Calculations on a C atom (bonded to 3 H and C) of intact adsorbed BuNH2 on amorphous Si3N4 with 4.3 NH2 and 4.3 NH per nm² (coverage 0.86 per nm²) with PBEsol ΔSCF on r2SCAN+rVV10 geometries (remark: not checked against measurements; one small patch, and a learned potential made the glass; the surface is metastable, as it has a lower form; a bond of the surface opens) yield a core-level C 1s binding-energy shift (relative to C bonded to 3 H and C in gaseous BuNH2) of -0.53 eV.
Calculations on adsorbed CH3CH2CH2 on the Si-terminated (011) facet of PtSi (axes chosen so that b < a < c) with rev-vdW-DF2 yield a Bader net charge Q_ads of -0.60 e, an adsorption-induced work function change at a coverage of one adsorbate per 1.58 nm² of -0.23 eV and a highest harmonic vibrational frequency of the adsorbate of 3007 cm-1.
With r2SCAN-D4/SMD//B3LYP-D4, we obtain for the aqueous cleavage of the Si-O bond of SiF2-O in the ring SiF2O(SiH2O)3 (a cluster model of SiO2) by acid hydrolysis with H3O⁺ (3 further explicit waters, etchant at 1 mol/L, associative path) (remark: this method missed its lab check; in ωB97M-V/SMD it lies below a neighboring minimum, so is no barrier from that side; probably too high, as the hydronium must stay beside the bond) a ΔG(TS4) vs. separated reactants (Si–O cleavage, 25 °C) of 73.0 kJ/mol.
With r2SCAN meta-GGA, we obtain for a nearest-neighbor H(i)–Na(Zn) pair in ZnO (most favourable atomic arrangement for each defect charge) (remark: not checked against measurements) a relaxation volume in charge state 0 of 9.0 Å3, a slope of the defect formation energy versus biaxial strain in the (001) plane (tensile positive) for charge state 0 of -85 meV/%, a rate of change of the formation energy with uniaxial-stress tensile strain along [100], q = 0, lowest value over orientations of -28 meV/% and a rate of change of the formation energy with uniaxial-stress tensile strain along [100], q = 0, highest value over orientations of -20 meV/%.
Calculations on the reaction [C4H11O2Si]* + Ru(tmm)(CO)3 → [C4H11O2Si]Ru(tmm)(CO)2* + CO (Ru(tmm)(CO)3 = tricarbonyl(trimethylenemethane)ruthenium) at a full inhibitor layer of butyltrihydroxysilane (bound by Si(nBu)(OH)3 + H* → SiC4H11O2* + H2O; 2.8 per nm²), less one molecule per cell, on a-SiO2 (4.1 OH/nm²) (10 Pa gas pressure, 1.45 nm² cell) with transition-state theory on rev-vdW-DF2//r2SCAN+rVV10 (remark: not checked against measurements; from a constrained structure, not a true saddle; one patch of a glass that a learned potential made; the slab has a lower form; with estimated vibrations) yield a log10 of the forward rate constant from the adsorbed state (s⁻¹) at 250 °C of -4.8.
Calculations on the point defect B(As) in AlAs with r2SCAN with HSE06 band edges (remark: a further charge may be stable) yield a most positive stable charge state of 0.00 e and a minimum stable charge state of -2 e.
With r2SCAN meta-GGA, we obtain for the point defect Li(Cu) in Cu [Fm-3m, #225] (remark: not checked against measurements) a Li defect formation energy (reference: elemental bulk Li) of -0.05 eV.
With r2SCAN+rVV10, we obtain for TiI4 adsorbed on the fluorinated m-HfO2(-111) surface with a surface F density of 18.3 nm⁻² (undissociated, 0.76 molecules/nm²) (remark: not checked against measurements; the surface is metastable, as it has a lower form; a bond of the surface opens) an E_ad (negative values indicate attraction to the surface) of -0.62 eV.
Calculations on the point defect Sn(Se) in alpha-As2Se3 (site 4e (2 × As, mean bond length 2.41 Å)) with DD-RSH-CAM yield a transition level (0/+2) above E_v of 0.85 eV and a transition level (0/+2) below E_c of 1.34 eV.
With optB88-vdW//rev-vdW-DF2, we obtain for the fragmentation of adsorbed SiBr3CH3 into SiBr3 and CH3 adspecies on Si-terminated t-MoSi2(112) (remark: the same calculation in rev-vdW-DF2 missed its lab check) a transition-state energy relative to the adsorbed reactant of 1.56 eV and a transition-state energy relative to the gas-phase reactant of 0.91 eV.
Calculations on gaseous SnCl(NMe2)2 (name: chlorobis(dimethylamido)tin) with r2SCAN-D4//ωB97X-D3(BJ) (remark: not checked against measurements) yield an ionization energy without geometry relaxation of 7.09 eV, a VEA of 1.79 eV, an adiabatic electron affinity (EA_a) of 2.47 eV and an anion vertical detachment energy of 2.77 eV.
Calculations on rutile TiO2 with 2 Al for Ti and 1 O vacancy in 16 formula units (lowest arrangement found, (001) film at -2% biaxial strain, space group Fmm2, the ideal rutile cell's axes a ≤ b) with DFT-LDA (remark: not checked against measurements; the rutile cell can't hold a distortion that may lower it; functionals disagree on whether it's polar; undoped rutile TiO2 comes out much too soft; includes local shifts around the defects) yield a mean polar displacement Δ_Ti along a of 0.031 Å, a mean polar displacement Δ_Ti along b of 0.031 Å and an avg. Ti polar shift ∥ c of 0.000 Å.
With ωB97M-V//ωB97X-D3(BJ), we obtain for the gas-phase dissociative electron attachment e⁻ + GeHFCl → GeHF + Cl⁻ (remark: not checked against measurements) a thermochemical threshold E_th(0 K) of -1.07 eV.
Calculations on the gas-phase dissociative ionization e⁻ + Mo(CO)4(SMe2) → Mo(CO)3(SMe2) + CO⁺ + 2 e⁻ with r2SCAN-D4//ωB97X-D3(BJ) (remark: not checked against measurements) yield a thermochemical threshold E_th(0 K) of 15.63 eV.
Calculations on Pd5Sr [P6/mmm, #191] with r2SCAN meta-GGA yield a unit-cell edge length a of 5.4112 Å and a unit-cell edge length c of 4.3923 Å. Measurements on it find a = 5.41, c = 4.42 Å (quoted from Pearson's handbooks).
With PBE0-D3(BJ)/SMD//B3LYP-D4, we obtain for the aqueous cleavage of the Si-C bond of Si(OH)3-C≡CH (a cluster model of a low-k film, as made or after a plasma) by F⁻ (3 additional explicit water molecules, 1 M etchant, associative mechanism) (remark: this method missed its lab check; the change with temperature is unreliable; B3LYP-D4 and ωB97M-V disagree, so the saddle may be misplaced) a log10 of the Eyring rate constant per bond (s⁻¹) at 80 °C and 1 M etchant of 3.3.
With HSE06 band edges on the r2SCAN+rVV10 line-up, we obtain for a shorted capacitor of tetragonal (P4mm) KNbO3 (001) between TiC(001) electrodes (16 cation planes thick, ending in NbO2 below and KO above, rock-salt TiC strained to fit the film, abrupt single-domain model, polarized away from the top interface) (remark: this method missed its lab check; the electrode is strained by up to 8.1%; sensitive to the k-mesh; carriers spilled into the film in r2SCAN+rVV10, so barriers and fields reflect a pinned band edge, not the interface) a Schottky barrier for electrons Φ_Bn (P away from the contact) of 0.42 eV, an n-type SBH (polarization into the interface) of -0.26 eV, a hole injection barrier at the electrode from which the polarization points away of 2.48 eV and an E_F − E_V at the interface that the polarisation points towards of 3.16 eV.
Calculations on Co(EtCp)2 adsorbed on Co(0001) with detailed balance with unit sticking on r2SCAN+rVV10//rev-vdW-DF2 (remark: the same calculation in rev-vdW-DF2 missed its lab check on binding energies) yield a log10 of the rate constant for desorption in s⁻¹ at 200 °C of 0.2, a log10 of the rate constant for desorption in s⁻¹ at 300 °C of 3.5 and a log10 of the rate constant for desorption in s⁻¹ at 400 °C of 5.8.
With r2SCAN meta-GGA, we obtain for a recoil event initiated on the silicon sublattice of Si [Fd-3m, #227] (PKA bonded to 4 Si, 144-atom supercell, T = 0 K, recoil about 3° off [110] and 37° from the direction to a bonded neighbor, impact parameter 0.2 Å with the Si atom 3.8 Å ahead, single trajectory at a PKA energy of 14.3 eV) (remark: not checked against measurements) an excess potential energy ΔE_pot over the pristine lattice at the trajectory's highest-energy snapshot of 12.55 eV.
With rev-vdW-DF2 with HSE06 band edges, we obtain for Al on In's site in wurtzite InN [P63mc] (with the pure elements as reservoirs) (remark: an unsure finite-size correction; not checked against measurements) a defect formation energy at mid-gap of -2.82 eV and a favored charge state for the Fermi level at the gap center of 0.00 e.
Calculations on the gas-phase oxidative addition Ir(MeCp) + NH3 → IrH(MeCp)(NH2) with ωB97X-D3(BJ) yield an Ir Hirshfeld charge (first reactant) of 0.03 e, a reacting N-H bond distance in reactant 2 of 1.01 Å, a Mayer bond order (MBO) of the reactive N–H bond in the second reactant of 1.00 and a Hirshfeld charge at the N center of the second reactant of -0.33 e.
Calculations on an O atom (in ClMoO2; bonded to Mo; one of 2 alike) of the adsorbed product of the step Si-H* + MoO2Cl2 → Si-MoO2Cl* + HCl on 4H-SiC(0001), with one H on each top Si atom (coverage 1.02 per nm²) with PBEsol ΔSCF on r2SCAN+rVV10 geometries (remark: its lab check passed, but had no case like this; the product may have lower forms; less sure, as electrons probably drifted into a level that the hole pulls down) yield an E_B(O 1s) (adsorbate-free surface E_vac = 0, calibrated to one experimental line) of 536.39 eV.
Calculations on a nearest-neighbor Va(O)–Va(O) pair in monoclinic ZrO2 [P2_1/c, #14] (charge -1, spin 1/2, on the O site with 4 Zr at a mean 2.21 Å and the O site with 4 Zr at a mean 2.21 Å, about Ci symmetry, nucleus: Zr with 5 O at 2.06 to 2.26 Å, with the most spin, mean of 2 alike) with PBEsol on HSE06 geometries (remark: hardly checked against measurements for such a metal; much of the isotropic part may be the PAW potential's error; the isotropic part is numerically unsure by about 3 MHz; the orbital term is left out, and may be large; the isotropic part lacks core polarization) yield an isotropic component of the ⁹¹Zr hyperfine tensor of 3.90 MHz.
With ωB97X-D3(BJ), we obtain for gaseous MnS2⁻ (quintet, anion of: manganese disulfide) a smallest manganese–sulfur internuclear separation (central atom to ligand) of 2.122 Å, a largest Mn–S separation between centre and ligand of 2.204 Å and a S-Mn-S bond angle of 180 deg.